1. Ta3HfC4 [Pmmm, no. 47]: r2SCAN mean atomic volume 11 Å³ per atom
2. BaCaTiSnO6 [F-43m, no. 216]: r2SCAN largest normal-mode wavenumber at the simulation cell's Brillouin-zone center 816.2 cm⁻¹
3. PdNi2Al [P4/mmm], -1.5% uniaxial strain along [001], other dimensions held: r2SCAN magnetic moment 0.2 μB/atom
4. Sr3CaS2O2 [Cmmm, no. 65]: MACE-MPA-0+D3(BJ) (machine-learned potential) θ_D from elastic constants 398.8 K
5. CoPdCu2In [P3m1, no. 156]: r2SCAN (remark: not the ground state) magnetic moment 0.4 μB/atom
6. V2MoW [Pmmm]: SevenNet-0 (machine-learned potential) largest normal-mode wavenumber at the simulation cell's Brillouin-zone center 215.5 cm⁻¹
7. ordered Sr3As1.5P0.5 [Cm, no. 8]: PET-MAD-S 1.6 (machine-learned potential) (remark: doubtful: it relaxed to a cell whose proportions differ from the given one's by over 8%) Voigt–Reuss–Hill shear modulus 11.36 GPa, Young's modulus (Voigt–Reuss–Hill average) 29.35 GPa, largest normal-mode wavenumber at the simulation cell's Brillouin-zone center 228.5 cm⁻¹, energy of mixing ΔE_mix (reference states: Sr3P2 and Sr3As2, both in space group P-3m1) 1.745 meV atom⁻¹, Poisson's ratio from the Hill-averaged bulk and shear moduli 0.291, longitudinal sound speed in the polycrystalline material 3.133 km s⁻¹
8. MgCu2HfTe4 [I-42m, no. 121], (001)-plane biaxial strain: -1%: PET-OMAD-S (machine-learned potential) strain energy 0.758 meV atom⁻¹, average in-plane stress (tensile positive) -0.422 GPa
9. NiSnF6 [R-3, no. 148], pressure: 10 GPa: PBEsol maximum atom-resolved spin moment 1.671 Bohr magnetons
10. Ta2Zr2Ru [I4/mmm]: PBEsol+DMFT calculated electronic band gap 0.0 eV
11. AgAl2O3Cl [Cm, no. 8]: r2SCAN average distance from the Cl site to its 2 nearest neighbors 2.432 Å
12. LiAlPb2O6 [R3, no. 146]: SevenNet-l3i5 (machine-learned potential) ΔE_f -1.5 eV per atom
13. Cs2MoOBr5 [I4mm, no. 107], using the Cs2MoOCl5 cell parameters: r2SCAN softest optical mode frequency at q = 0 (negative if unstable) 16.27 cm⁻¹
14. antiferroelectric KCN: PBEsol mean atomic volume 22 Å³ per atom
15. VWCuPt [Pmmm, no. 47]: BEEF-vdW density of electronic states g(E) within roughly 0.2 eV on either side of the Fermi level 1.051 states/eV per atom, average Fermi velocity 3.310 10⁵ m/s
16. TaIrCoNi [I-4m2, no. 119]: HSE06 calculated electronic band gap 0.0 eV
17. MgYPdRh [F-43m, no. 216]: LDA (remark: doubtful: it includes the strain energy of another functional's geometry) ΔE_f -0.7 eV per atom
18. CuAu-type CuInTe2: r2SCAN ΔE_f -0.4 eV per atom [experiment: CuInTe2 (I-42d): formation enthalpy -107.1 kJ/mol, or -0.2775 eV/atom]
19. WIr4Al3 [P4/mmm, no. 123], using the WCu4Al3 cell parameters: r2SCAN phonon resistivity ρ_ph perpendicular to c at T = 300 K 6.187 micro-ohm cm, c-axis ρ_e-ph at 300 K 6.567 micro-ohm cm, electron-phonon coupling constant λ 0.343, electron mean free path (EMFP) at 300 K 30.38 nm
20. LaAuZn2Ge [I4mm, no. 107]: OFR2 (remark: doubtful: it includes the strain energy of another functional's geometry) ΔE_f -0.6 eV per atom
21. HfNbIr4Zn2 [P4/mmm, no. 123]: PBEsol density of electronic states g(E) within roughly 0.2 eV on either side of the Fermi level 0.315 states/eV per atom, Voigt–Reuss–Hill shear modulus 87.33 GPa, Young's modulus (Voigt–Reuss–Hill average) 234.4 GPa, elastic modulus C11 326.3 GPa, elastic modulus C12 180.3 GPa, elastic modulus C13 227.2 GPa
22. InGa3O6 [R-3]: HSE06 calculated E_g (direct) 4.140 eV [experiment: In0.5Ga1.5O3 (alloy, monoclinic beta-Ga2O3 type (dominant), C2/m): band gap 4.55 eV (film)]
23. CaTl2I4 [C2/m, no. 12], [010] axis strained uniaxially by -1.2%: HISS calculated E_g (direct) 3.759 eV
24. In2SbP [P-4m2]: HSE06 (remark: doubtful: it includes the strain energy of another functional's geometry) energy of mixing ΔE_mix (reference states: InP and InSb, both in space group F-43m) 57.21 meV atom⁻¹